First-principles data

Crystal & Space group & Case & Method & Volume [Å³/atom] & experimental value \\
\hline
Sr$_{4}$PoS$_{3}$ & #221 & - & optB88-vdW & 30.9 & - \\
HfTiAg$_{2}$ & #99 & - & r²SCAN+SOC & 18.1 & - \\
Y$_{2}$Hf$_{3}$TiIr$_{4}$ & #21 & - & DFT-r2SCAN & 21.1 & - \\
orthorhombic Ta$_{3}$N$_{5}$ & - & +1.5% biaxial strain in the (010) plane & PET-OMAD-S (machine-learned potential) & 12.9 & unstrained Ta3N5 (Cmcm): volume 12.73 Å³/atom (diffraction) \\